Calculated properties

With rev-vdW-DF2, we obtain for the reaction Br2* → 2 Br* on Al-terminated γ-TiAl(110) (remark: this method missed its lab check; no saddle, as the path falls straight to the products; a reactant or product has no intact minimum) an E_max of the proposed path vs. gas-phase reactant of -3.05 eV.
Calculations on H2O adsorbed on a full inhibitor layer of acetic acid (bound by AcOH → C2H3O2* + ½ H2; 7.6 per nm²) on bare Ru(0001) (1.57 nm² cell) with r2SCAN+rVV10 (remark: includes a rearrangement of the surface) yield a minimum interatomic distance between O of the adsorbed molecule and Ru of the substrate surface of 2.14 Å, a minimum interatomic distance between H of the adsorbed molecule and O of the substrate surface of 1.62 Å and a net QTAIM (Bader) charge of the adsorbed species of 0.09 e.
Calculations on gaseous MoH(CO)3 (name: tricarbonylhydridomolybdenum) with ωB97X-D3(BJ) yield a θ_max(C–Mo–H) of 133 deg.
Calculations on one NO molecule in amorphous C₉₆H₅₄ (a-C:H, [H] = 36 at.%) (site: one cell's bottleneck, ring: 26 C, center to nearest atom of undisturbed glass: 1.38 Å, shortest contact: N–H 1.56 Å) with transition-state theory on r2SCAN+rVV10 (remark: not checked against measurements; the glass is a bond-switching model; the search can miss sites where the gas takes an electron or reacts; the barrier is only a lower bound for its path; uncertain by an order of magnitude or more; a real film may be far more permeable) yield a common logarithm of that cell's permeation coefficient in mol/(m s Pa) for a dilute gas at 200 °C of -32.4 and a common logarithm of that cell's permeation coefficient in mol/(m s Pa) for a dilute gas at 400 °C of -27.5.
Calculations on orthorhombic Ba₇Al₄Ge₉ (barium aluminum germanide) (space group Fmm2) (r²SCAN geometry, c < a < b setting) with r2SCAN with spin–orbit coupling + Boltzmann transport with a constant mean free path (remark: not checked against measurements) yield a three-axis average of the transverse orbital MR at a field-mean free path product of 100 T nm of 3.5 %, a three-axis average of the transverse orbital MR at a field-mean free path product of 1000 T nm of 100 %, a longitudinal orbital magnetoresistance Δρ/ρ at Bℓ = 100 T nm, averaged over three axes of 1.2 % and a longitudinal orbital magnetoresistance Δρ/ρ at Bℓ = 1000 T nm, averaged over three axes of 21 %.
Calculations on inward diffusion of C at the W(110) surface (1.8 C atoms/nm², from its most stable site up to 2.15 Å deep to that 2.15 to 4.3 Å deep) with r2SCAN+rVV10 on rescaled rev-vdW-DF2 geometries yield an overall electronic energy barrier (w/o ZPVE) of 2.70 eV.
With rev-vdW-DF2, we obtain for CH₂CHC(a) → CHCHC(a) + H(a) on Al₃Sc(111)-Al/Sc a length of the breaking C-H bond in the transition state of 1.55 Å, an absolute value of the transition-state imaginary frequency, frozen slab of 813 cm^-1, a net QTAIM charge on the adsorbate in the transition state of -2.85 e and a ZPVE correction to the forward barrier height of -0.14 eV.
Calculations on layered hexagonal AlN doped with 8.33 cat% B, held flat (in-plane lattice fixed to that of wurtzite (0001) at +2% biaxial strain, one Al₄₄B₄N₄₈ special quasirandom structure) with r2SCAN+rVV10 (remark: not checked against measurements) yield an energy relative to the wurtzite film of 286.0 meV per formula unit.
Calculations on a W atom (bonded to 5 Se at 2.47 to 2.55 Å; 2.6 Å from the defect's centre; 3.0 Å into the monolayer WSe2 from the interface) at a Se vacancy (charge -2; 1.6 Å into the monolayer WSe2 from the interface) in a stack of a-HfO₂ on monolayer WSe₂ with PBEsol ΔSCF on HSE06+D3(BJ) geometries (remark: atoms' shifts narrowly missed their lab check; one small model of the interface) yield a core-level W 4f binding-energy shift (relative to the mean line inside the monolayer WSe2 without the defect) of -1.15 eV, an initial-state part of the W 4f shift (relative to the mean line inside the monolayer WSe2 without the defect) of -1.09 eV and a final-state (screening) part of the W 4f shift (relative to the mean line inside the monolayer WSe2 without the defect) of -0.06 eV.
With CCSD(T)//ωB97X-D3(BJ), we obtain for the gas-phase dissociative ionization e⁻ + RuHCl → RuCl + H⁺ + 2 e⁻ (remark: not checked against measurements; a ground state's spin is unsure) a thermochemical threshold Eth(0 K) of 16.13 eV.
Calculations on In-substituted polar orthorhombic HfO₂ with In on 6.25% of cation sites and 1.56% of the O sites vacant to compensate it ((001) film, εxx = εyy = +2%, single SQS cell (Hf₃₀In₂O₆₃)) with r2SCAN+rVV10 (remark: not checked against measurements) yield an average clamped static dielectric constant of 22.8, a κ along the surface normal of the film (static, fixed strain) of 23.4, a tr(ε∞)/3 of 4.68, a static dielectric tensor component ε11 at fixed strain, with 1 along the long axis a of 19.6, a constant-strain static dielectric constant, b-axis component of 25.4 and an ε33^S (static, polar axis c) of 23.4.
Calculations on an O atom (bonded to 4 Hf at 2.05 to 2.63 Å; 1.7 Å into the amorphous HfO2 from the interface) in a stack of bilayer of a-HfO₂ on top of a-InGaZn₄O₇ with r2SCAN ΔSCF on HSE06 geometries (remark: atoms' shifts narrowly missed their lab check; one small model of the interface; includes this model's interface dipole) yield an O 1s core-electron binding energy shift (ΔCEBE), with the a-InGaZn₄O₇ interior average set to zero of -0.14 eV.
Calculations on cubic TiC with RPBE yield a lattice parameter along the a axis of 4.3593 Å. When it is measured, a = 4.32 Å.
Calculations on the reaction Hf(NMe2)4 → C8H23HfN4* + H* (by C-H scission; Hf(NMe2)4 = tetrakis(dimethylamido)hafnium) at a full inhibitor layer of aniline (bound by aniline → C6H6N* + ½ H2; 4.3 per nm²), less one molecule per cell, on bare NiAl(110) (0.92 nm² cell, gas at 10 Pa) with transition-state theory on rev-vdW-DF2//r2SCAN+rVV10 (remark: not checked against measurements; with estimated vibrations) yield a log10 of the fraction of impinging molecules that react at 250 °C of -18.1.
Calculations on the gas-phase dissociative ionization e⁻ + W(NH2) → W + NH2⁺ + 2 e⁻ with CCSD(T)//ωB97X-D3(BJ) (remark: not checked against measurements; includes a large, rough spin-orbit shift; a ground state's spin is unsure) yield a thermochemical threshold Eth(0 K) of 14.93 eV.
Calculations on the gas-phase dissociative ionization e⁻ + CHClBr2 → CHClBr⁺ + Br + 2 e⁻ with PBE0-D3(BJ)//ωB97X-D3(BJ) yield a thermochemical threshold Eth(0 K) of 10.67 eV.
With TASK on r2SCAN+rVV10 geometries, we obtain for 2H-MoTe2 (P63/mmc) with As on 2.08% of the Te sites (5.4×10²⁰ cm⁻³) (bulk layered crystal, periodic array of neutral dopants, at the undoped r2SCAN+rVV10 lattice, no spin-orbit coupling) (remark: the same calculation in HSE06 missed its lab check; the sampled k-points may miss some valleys) a blue shift of the absorption edge of the undoped host at the same hole concentration in jellium of 0.103 eV, an optical effective mass m*_opt of the dopant-free host with as many holes and a uniform neutralizing background of 1.13 mₑ and a bare plasma energy of the undoped host with the same number of holes in jellium of 0.812 eV.
Calculations on an O atom (bonded to 4 Ga; 2.65 Å from the defect) at an O vacancy holding one H (charge -1; as H on metal; the missing O was bonded to 3 Ga; nearest metals Ga at 1.7 Å, Ga at 1.9 Å, Ga at 2.2 Å, Ga at 2.7 Å and Ga at 3.2 Å) in amorphous Ga2O3 with LAK on r2SCAN geometries (remark: such values missed their lab check; a learned potential made the glass; metals trap two of the electrons, and in HSE06 such forms are almost never as stable as charge +1) yield a C_Q (e²qQ/h) of ¹⁷O of 3.00 MHz.
Calculations on an isolated pair of neutral F and K atoms (lowest electronic state found, positive if the K end is positive) with scalar-relativistic r2SCAN yield a dipole moment at a separation of 0.125 Å of 5.35 D, a dipole moment at a separation of 0.15 Å of 5.10 D, a dipole moment at a separation of 0.2 Å of 4.79 D, a dipole moment at a separation of 0.25 Å of 4.42 D, a dipole moment at a separation of 0.3 Å of 3.23 D and a dipole moment at a separation of 0.35 Å of 1.12 D.
Calculations on the gas-phase dissociative electron attachment e⁻ + EtNH2 → NHEt⁻ + H (parent molecule: ethylamine) with CCSD(T)//ωB97X-D3(BJ) (remark: not checked against measurements) yield a thermochemical threshold Eth(0 K) of 3.62 eV.
With transition-state theory with Eckart tunneling on ωB97M-V//ωB97X-D3(BJ), we obtain for the gas-phase reaction CH3C(O)OH + Si(OH)(OSiH3)3 → H2O + Si(OSiH3)3(OC(O)(CH3)) (second reactant: a molecular model of a lone silanol; surface modeled: silica) (remark: not checked against measurements) a log10 per-collision reaction probability (HPL, 100 °C) of -12.4, a log10 per-collision reaction probability (HPL, 200 °C) of -11.5, a log10 per-collision reaction probability (HPL, 300 °C) of -10.9 and a log10 per-collision reaction probability (HPL, 400 °C) of -10.4.
Calculations on SiH₂I₂ on a Si(100)-(2×1) slab whose dimer atoms each carry one Cl (coverage 0.85 per nm², reacted: split into SiH2ClI (with Cl from the surface, unbound) and I (on Si), 1 I-Si bond opened) with RPBE-D3//r2SCAN+rVV10 (remark: not checked against measurements; other products may be lower) yield a ΔE_ads, reactive, from the gas phase (exothermic < 0) of -0.43 eV.
Calculations on Nb on Si's site in zinc-blende SiGe (space group F-43m) (an ordered alloy, net spin 1 μB at charge 0 and 2 μB at charge -1) with DD-r2SCAN yield a (0/−1) acceptor level above the valence band of 0.39 eV and a (0/−1) acceptor level below the conduction band of 0.70 eV.
With LAK on r2SCAN geometries, we obtain for β-Ga2O3 (C2/m) with H on 2.78% of the O sites (1.6×10²¹ cm⁻³) (periodic array of neutral dopants, site beside 3 Ga (1 of them tetrahedral), at the undoped r2SCAN lattice, site symmetry m, no spin-orbit coupling) (remark: not checked against measurements; another form is close in energy, and other methods may prefer it) an impurity scattering potential for electrons (rms matrix element times cell volume) at q = 0.67 Å⁻¹ and 1.21 eV from the conduction band edge of 160 eV Å³.